First-principles data

Sn2Ge2P2IBr, sheet, -0.75% biaxial strain in its plane
functional: PBEsol
E$_{strained}$ − E$_{unstrained}$: 0.758 meV per atom
mean normal membrane stress (tension positive): -0.621 N/m

IrWO$_5$ (Amm2, orthorhombic), +0.8% biaxial strain in the (001) plane
functional: r²SCAN
electronic DOS in a window of about ±0.2 eV centered on the Fermi energy: 0.249 states/eV per atom
E$_{strained}$ − E$_{unstrained}$: 2.916 meV per atom
half-trace of the in-plane stress tensor (compression negative): 4.724 GPa

MoSeTe (P6$_3$mc, hexagonal), at 8 GPa
functional: LDA
minimum optical phonon frequency ω$_{min}$ at the Γ point (imaginary modes negative): 47.02 cm⁻¹

HfZr2O6 (P-3m1)
functional: WC
remark: doubtful: it includes the strain energy of another functional's geometry
enthalpy of formation: -3.61 eV/atom

RbAgCuBr$_4$ (P4$_2$/mmc, tetragonal), +1% biaxial strain in the (100) plane
functional: RPBE
average volume per atom: 37.8 Å^3/atom

half-Heusler ScNiSb
functional: rev-vdW-DF2
G$_{VRH}$: 67.93 GPa
Hill-averaged Young's modulus: 168.4 GPa
elastic stiffness coefficient c$_{11}$: 202.7 GPa
elastic stiffness coefficient c$_{12}$: 60.57 GPa
elastic stiffness coefficient c$_{44}$: 65.92 GPa

ferruccite (NaBF$_4$) (Cmcm, orthorhombic)
functional: SevenNet-0+D3(BJ) (machine-learned potential)
average volume per atom: 12.0 Å^3/atom
experiment: volume = 12.11 Å³/atom (diffraction)

Sr$_3$SnI$_8$ (P3m1, trigonal)
functional: r²SCAN
CBM effective mass: 0.45 m_e

Hf4ZrC5 (I4/mmm), -0.75% biaxial strain in the (001) plane
functional: LDA (VWN)
electronic DOS in a window of about ±0.2 eV centered on the Fermi energy: 0.140 states/eV per atom

InBP2 (P-4m2), +4.5% biaxial strain in the (001) plane
functional: PBEsol
electronic DOS in a window of about ±0.2 eV centered on the Fermi energy: 0.104 states/eV per atom
E$_{strained}$ − E$_{unstrained}$: 33.49 meV per atom
half-trace of the in-plane stress tensor (compression negative): 6.528 GPa

ordered Hf$_{0.25}$Ti$_{0.75}$O$_2$ (Immm, orthorhombic)
functional: PBEsol
remark: doubtful: it includes the strain energy of another functional's geometry
enthalpy of formation: -3.23 eV/atom

SnGe$_2$O$_6$ (C2, monoclinic), +2% biaxial strain in the (010) plane, other dimensions held
functional: PBE
CBM effective mass: 0.43 m_e

NbFeCoSi (F$\bar{4}$3m, cubic), +3% uniaxial strain along [110], other dimensions held
functional: PBEsol
calculated band-gap energy: 0.00 eV

ScMnC2 (R-3m)
functional: SevenNet-0 (machine-learned potential)
remark: doubtful: it relaxed to a cell whose proportions differ from the given one's by over 8%
bulk elastic modulus: 208 GPa

KYZr$_2$O$_6$ (P4/mmm, tetragonal)
functional: r²SCAN
calculated band-gap energy: 3.26 eV

RbBi2 (Fd-3m), +2% biaxial strain in the (001) plane
functional: revTPSS
remark: doubtful: the k-mesh, or the interpolation on it, may be too coarse
electronic DOS in a window of about ±0.2 eV centered on the Fermi energy: 0.647 states/eV per atom